First-principles data

r²SCAN run on indium aluminum arsenide (InAl3As4) (P3m1) finished: cell volume per atom = 24.2 Å³/atom
Stillinger-Weber (force field) run on mercury(II) telluride (Pmmn) finished: cell volume per atom = 38.8 Å³/atom [experiment: HgTe (F-43m): volume = 33.70 Å³/atom (diffraction)]
PET-MAD-S 1.6 (machine-learned potential) run on barium calcium niobium oxide (Ba2CaNbO6) (C2/m), -4.5% [100] uniaxial strain finished: cell volume per atom = 15.1 Å³/atom
r²SCAN run on In3AlAs3Sb (Pmm2), P = 2 GPa finished: cell volume per atom = 27.5 Å³/atom
SevenNet-l3i5 (machine-learned potential) run on SbAlO3 (Pm-3m) finished: cell volume per atom = 10.6 Å³/atom
mBEEF run on Ag2GaBSe4 (I-4) finished: cell volume per atom = 22.3 Å³/atom
r²SCAN run on aluminum gallium antimonide (AlGaSb2) (R3m), superlattice with a 1 + 1 repeat finished: cell volume per atom = 29.2 Å³/atom
PET-OMAD-S (machine-learned potential) run on Mg4CdTe5 (I-4m2) finished: cell volume per atom = 33.5 Å³/atom
r²SCAN run on LiPbNO (R3m) finished: cell volume per atom = 14.6 Å³/atom
LDA run on barium oxide (Ba4O3) (P-43m) finished: cell volume per atom = 29.6 Å³/atom
optB88-vdW run on SbBP2 (P3m1) finished: cell volume per atom = 19.2 Å³/atom
GGA-PBEsol run on gold aluminum selenide (AuAlSe2) (I-42d) finished: cell volume per atom = 23.8 Å³/atom